In3AgP2Te2 (P-4m2, No. 115) by r²SCAN -> compression modulus 53 GPa
YSr2O3 (Immm, No. 71) by r²SCAN -> compression modulus 110 GPa
MoHfO4 (C2/m, No. 12) by PBEsol -> compression modulus 169 GPa
CrB2 (R-3m, No. 166) by r²SCAN -> compression modulus 283 GPa; vs expt.: CrB2 (P6/mmm): bulk modulus = 228 GPa
ScYS3 (Pnma, No. 62) by r²SCAN -> compression modulus 81 GPa
Nb6Cd3O11 (P-3m1, No. 164) by r2SCAN+rVV10 -> compression modulus 190 GPa
NpTi2O6 (C2/m) by r2SCAN+U -> compression modulus 164 GPa
LaB2C2 (P4/mbm) by r²SCAN -> compression modulus 169 GPa
Ti4Cs2O9 (C2/m, No. 12) by r²SCAN -> compression modulus 65 GPa
Fe2Sr2LiN3 (C2/c, No. 15) by r²SCAN -> compression modulus 78 GPa
LaSb3S6 (P2_1/m, No. 11) by r2SCAN+rVV10 -> compression modulus 33 GPa
double perovskite NbYSr2O6 by r2SCAN+rVV10 -> compression modulus 151 GPa
Pd12HfLa3 (Im-3m, No. 229) by r²SCAN -> compression modulus 131 GPa
α-ThSi2-type LaSi2 by r²SCAN -> compression modulus 82 GPa
Cd4MgTe5 (I-4, No. 82) by r2SCAN+rVV10 -> compression modulus 42 GPa
Al4TiC4 (P-3m1, No. 164) by r²SCAN -> compression modulus 188 GPa
NaPb2BiO6 (R3) by r²SCAN -> compression modulus 95 GPa
YTlP2Se6 (P2_1, No. 4) by r2SCAN+rVV10 -> compression modulus 29 GPa
LiPd4Bi (C2/m) by r²SCAN -> compression modulus 124 GPa
LiNbO3-type ZnSnO3 (R3c) by PBEsol -> compression modulus 183 GPa
CrBa3Se5 (P6_3/mcm, No. 193) by r2SCAN+U -> compression modulus 39 GPa
MgSc2Te4 (Fd-3m) by r2SCAN+rVV10 -> compression modulus 49 GPa
ZnNiLa2 (P2_1/m, No. 11) by r2SCAN+rVV10 -> compression modulus 37 GPa
Lu4Ba3O9 (R32, No. 155) by r²SCAN -> compression modulus 118 GPa
Ru2BaGe2 (Fddd, No. 70) by r²SCAN -> compression modulus 104 GPa
Sc3AsSe2 (C2/c, No. 15) by r²SCAN -> compression modulus 87 GPa
14H-SiC by r²SCAN -> compression modulus 228 GPa; vs expt.: SiC (cubic, F-43m): bulk modulus = 210 GPa (polycrystal, 293 K)
Sn4Mg4Ca3 (Immm, No. 71) by r²SCAN -> compression modulus 45 GPa
SnGe3O8 (P3221) by r²SCAN -> compression modulus 33 GPa
Cd2OTe (I-42d, No. 122) by r²SCAN -> compression modulus 66 GPa
Ni2Mg3Sc2 (Cmmm, No. 65) by r²SCAN -> compression modulus 59 GPa
AlB2-type TbB2 by r²SCAN -> compression modulus 168 GPa